DFT results

At the PW91 level, orthorhombic C2 Hf1 N6 Nb7 (Pmm2, #25) (under biaxial strain of -3.6% in the (100) plane) shows a N(E) within ~0.4 eV of E_F of 0.416 states/eV per atom.

At the rev-vdW-DF2 level, hexagonal Mo1 S4 W1 (P-6m2, #187) shows a calculated minimum direct energy gap of 1.521 eV. When Mo0.5W0.5S2 (alloy, 2H, P63/mmc) is measured, the smallest direct gap is 1.94 eV (80 K, reflectance spectroscopy).

According to MS2, trigonal C1 Ge5 Sn2 (P3m1, #156) has an enthalpy of formation of 0.33 eV per atom.

According to DFT-PBEsol, cubic potassium niobium oxide (under 6 GPa pressure) has a mass per unit volume of 4.860 g/cm³, a mean NN distance of 2.137 Å and an average distance from the K site to its 3 nearest neighbors of 2.791 Å. Measurements on KNbO3 (cubic perovskite, Pm-3m) at ambient pressure find a density of 4.634 g/cm³ (calculated from crystal structure).

According to DFT-PBEsol, Ba2MnCdO4 (P4/mmm) (+2.4% biaxial strain in the (001) plane, other dimensions held) has a N(E) within ~0.4 eV of E_F of 0.157 states/eV per atom, a largest local spin magnetic moment μ_spin of 2.363 Bohr magnetons and a mean in-plane normal stress in the tension-positive convention of 4.489 GPa.

At the DFT (r2SCAN) level, orthorhombic Fe2 Ni1 Pt1 (Pmm2, #25) shows a N(E) within ~0.4 eV of E_F of 0.619 states/eV per atom, a spin polarization near the Fermi level of -53.97 % and a largest local spin magnetic moment μ_spin of 3.109 Bohr magnetons.

According to WC, cubic Rb₂KFeF₆ has a mean atomic volume of 17.4 Å³/atom. Experiment gives Rb2KFeF6 (Fm-3m) a volume of 17.44 Å³/atom (293 K, diffraction).

At the WC level, cubic vanadium mononitride shows a ν (Hill average) of 0.284, a longitudinal wave speed c_L in a polycrystal of 9.495 km s⁻¹, a transverse sound velocity v_t of the polycrystalline aggregate of 5.212 km s⁻¹ and a Debye temperature from elastic constants of 845.0 K. Experiment gives it a Debye temperature of 420 K (calorimetric). Experiment gives VN (Fm-3m) a Poisson's ratio of 0.256 (film, VRH average of measured elastic constants).

At the DFT (LDA) level, a 2D sheet of Ga1 In3 Te4 (biaxially strained in plane by +1.5%) shows a conduction-band effective mass of 0.13 m0.

At the DFT-PBEsol level, trigonal C1 Ge3 (P-3m1, #164) (remark: doubtful) shows a N(E) within ~0.2 eV of E_F of 0.132 states/eV per atom.

According to DFT-PBEsol, tetragonal Mo2 Nb2 W1 (I4/mmm, #139) (-1.5% [100] uniaxial strain) has a N(E) within ~0.2 eV of E_F of 0.536 states/eV per atom.

At the MACE-MPA-0 (machine-learned potential) level, tetragonal Mg1 O5 Zn4 (I-4m2, #119) shows a bulk elastic modulus of 127 GPa.